DFT results

With HSE, we obtain for CeRu₂Si₂ (I4/mmm) a cell volume per atom of 17.3 A^3/atom. Experiment gives it a volume of 17.15 Å³/atom (diffraction).

With MS2, we obtain for calcite-type CMgO₃ a cell volume per atom of 9.2 A^3/atom. As measured, it has a volume of 9.30 Å³/atom (diffraction).

With r²SCAN+rVV10, we obtain for GdRh₂Si₂ (I4/mmm) a cell volume per atom of 16.3 A^3/atom.

Calculations on KO₁₀V₄ (Cmcm) with vdW-DF3-opt2 yield a cell volume per atom of 13.1 A^3/atom. Experimentally, it has a volume of 13.26 Å³/atom (diffraction).

With PBE0, we obtain for B₄Mn (P2₁/c) a cell volume per atom of 7.1 A^3/atom. When B4Mn (C2/m) is measured, the volume is 7.33 Å³/atom (diffraction).

With AM05, we obtain for orthorhombic AgNbO₃ (Pbcm) a cell volume per atom of 12.1 A^3/atom. When it is measured, the volume is 12.15 Å³/atom (292 K, diffraction).

With revPBE+D3, we obtain for CInTi₂ (P6₃/mmc) a cell volume per atom of 14.4 A^3/atom.

With PBE+D3, we obtain for D03 AlFe₃ a cell volume per atom of 11.5 A^3/atom.

Calculations on C15 LaRu2 (Fd-3m) with r²SCAN+D4 yield a cell volume per atom of 18.7 A^3/atom. Measurements on LaRu2 (Fd-3m) find a volume of 19.10 Å³/atom (diffraction).

With r²SCAN, we obtain for 3R-Cl₂Zr (R3m) a cell volume per atom of 22.8 A^3/atom. Measurements on it find a volume of 21.33 Å³/atom (diffraction).

Calculations on BaCuSeF (P4/nmm) with GGA-PBE yield a cell volume per atom of 20.9 A^3/atom.

With optB88-vdW, we obtain for Cs₂MgSe₈Sn₃ (P2₁2₁2₁) a cell volume per atom of 33.7 A^3/atom. In experiments on it, the volume is 33.29 Å³/atom (293 K, diffraction).